DFT results

PET-MAD-S 1.6 (machine-learned potential) run on In3P2As [P3m1] finished: volume = 27 Å³/atom
PBE run on NaAgO [F4̄3m, No. 216] finished: volume = 15 Å³/atom [experiment: NaAgO (I-4m2): volume = 17.37 Å³/atom (diffraction)]